r2SCAN shifted to the HSE06 gap predicts that KNaPrTaO5 in P4/nmm, no. 129 has an ordinary-ray index of refraction at a wavelength of 589 nm of 1.86 and a nc(589 nm) of 1.85.

r2SCAN+rVV10 predicts that Sn4Sb3Se in Cmmm, no. 65 has an electronic density of states at the Fermi level N(EF) of 0.36 per eV per atom.

r2SCAN gives La3NS3 in Pnma, no. 62 an effective mass of electrons along the crystallographic b axis of 0.49 m_e, an electron effective mass along [001] of 0.74 m_e and an effective mass of electrons along the crystallographic a axis of 0.77 m_e.

r2SCAN+rVV10 predicts that Sr2AsH in P2_1/c, no. 14 has a per-atom electron population of the occupied As(4s) states of 1.8, a barycentre of the filled part of the As 4s band referenced to the valence band edge Ev of -8.97 eV, a per-atom electron population of the occupied As(4p) states of 5.0, a barycentre of the filled part of the As 4p band referenced to the valence band edge Ev of -0.86 eV, a per-atom electron population of the occupied H(1s) states of 1.6 and a barycentre of the filled part of the H 1s band referenced to the valence band edge Ev of -3.04 eV.

r2SCAN+U+rVV10 gives Cs2MnI4 in P21/m a per-atom electron population of the occupied Cs(5p) states of 6.0, a barycentre of the filled part of the Cs 5p band referenced to the valence band edge Ev of -7.47 eV, a per-atom electron population of the occupied Mn(3d) states of 5.3, a barycentre of the filled part of the Mn 3d band referenced to the valence band edge Ev of -3.48 eV, a per-atom electron population of the occupied I(5p) states of 5.6 and a barycentre of the filled part of the I 5p band referenced to the valence band edge Ev of -1.25 eV.

r2SCAN predicts that Mg6Ni2Sn in Immm, no. 71 has a density of states at the Fermi level with spin-orbit coupling of 0.42 per eV per atom.

r2SCAN predicts that Y8As4PS3 in R-3m, no. 166 has an interband ε2 averaged over 800–2500 nm of 0.77.

r2SCAN predicts that RaYbAgS3 in C2/m, no. 12 has a plasma frequency of 0.82 eV, a Fermi velocity vF (rms) of 0.87 ×10⁵ m/s, a figure of merit ρ0λ of 75.9 ×10⁻¹⁶ Ω m², a minimum unscreened plasma frequency of 0.67 eV, a ħω_p (max) of 0.91 eV and a best-axis ρλ of 60.3 ×10⁻¹⁶ Ω m².

r2SCAN predicts that CaPt3P in P4mm, no. 99 has a CIELAB lightness L* of 81, a CIELAB red-green coordinate a* of 3, a CIE b* of 2 and a C* of 3.

r2SCAN gives ZnIn4Ga5 in C2 a closest Ga–Ga contact distance of 2.68 angstrom, a dNN(Zn–Ga) of 2.68 angstrom and a dNN(In–Ga) of 2.89 angstrom.

HSE06 gives Ag3IrBr8 in R-3m, no. 166 a calculated bandgap energy of 0.0 eV.

r2SCAN gives Zr2Ti4C3S3 in C2/c, no. 15 an occupied S 3p band center relative to the Fermi level of -5.05 eV.

r2SCAN gives Sc3CuSi2 in Pnma, no. 62 a copper electric field gradient (Vzz) of 3.57 ×10²¹ V/m², a Cu quadrupolar asymmetry parameter ηQ of 0.24, an absolute value of eQV_zz/h at the copper nucleus of 19.0 MHz and a highest ν_NQR(Cu) of 9.60 MHz.

r2SCAN gives InGa2Sn in Pmmn, no. 59 a mean Bader effective charge QB of In of 0.12 e, a mean Bader effective charge QB of Ga of -0.06 e and a mean Bader effective charge QB of Sn of 0.01 e.

r2SCAN+rVV10 gives Li2ScInCl6 in R-3, no. 148 a mean Bader effective charge QB of Li of 0.91 e, a mean Bader effective charge QB of Sc of 2.02 e, a mean Bader effective charge QB of In of 0.85 e and a mean Bader effective charge QB of Cl of -0.78 e.

r2SCAN+U+rVV10 predicts that MgNiCo5O12 in P1 has an absolute value of eQV_zz/h at the nickel nucleus of 6.96 MHz and a highest ν_NQR(Ni) of 3.48 MHz.

r2SCAN+U gives Ba4SrMn2O9 in P321, no. 150 an electron effective mass mn* (density of states) of 13 m_e, a Nc at room temperature of 1.1e+21 cm⁻³, an energy separation to the next conduction band of the same spin of 0.00 eV, a hole effective mass mp* of 7.9 m_e, a valence-band density-of-states effective mass of 5.3 m_e and an effective density of states at the valence band edge at room temperature of 3.1e+20 cm⁻³.

r2SCAN+U gives MgCoSi2O6 in C2/c, no. 15 a calculated bandgap energy of 3.5 eV.

r2SCAN predicts that Sr2NbO4 in I4/mmm, no. 139 has an absolute value of eQV_zz/h at the niobium nucleus of 30.1 MHz and a highest ν_NQR(Nb) of 5.01 MHz.

r2SCAN+rVV10 gives C10H17NO5S in C2, no. 5 an energy above hull (E_hull) of 143 meV/atom, a cohesive energy per atom of 4.50 eV per atom and a crystallographic density Dx of 1.52 g/cm³.

r2SCAN gives Hf2ZrCu4Ge4 in Immm, no. 71 a ratio of absorption cross-section to particle volume for a small sphere suspended in water at wavelengths of 400 to 700 nm of 10 μm²/μm³ and a ratio of absorption cross-section to particle volume for a small sphere suspended in water at wavelengths of 700 to 1350 nm of 5.7 μm²/μm³.

r2SCAN+U predicts that MgGaVO4 in P41 has an electron effective mass mn* (density of states) of 20 m_e, a Nc at room temperature of 2.2e+21 cm⁻³, an energy separation to the next conduction band of the same spin of 0.00 eV, a hole effective mass mp* of 41 m_e, a valence-band density-of-states effective mass of 18 m_e and an effective density of states at the valence band edge at room temperature of 1.9e+21 cm⁻³.

r2SCAN predicts that Nb5Ru6Sn in Immm has an electronic density of states at the Fermi level N(EF) of 0.84 per eV per atom.

r2SCAN gives L12 VPd3 (remark: metallic, and in good metals electrons carry most of the heat) a Wiedemann–Franz estimate of the electron thermal conductivity in PBEsol at room temperature of 22 W m-1 K-1, a B/G of 2.29, a longitudinal speed of sound of 5.18 km s⁻¹, a transverse speed of sound of 2.72 km s⁻¹, an average sound speed v_avg of 3.04 km s⁻¹, a Debye temperature (ΘD) of 371 K and a theoretical minimum κL of 0.99 W m-1 K-1. When VPd3 (I4/mmm) is measured, the longitudinal speed of sound is 5.137 km/s (polycrystal, ultrasonic) and the transverse speed of sound is 2.664 km/s (polycrystal, ultrasonic).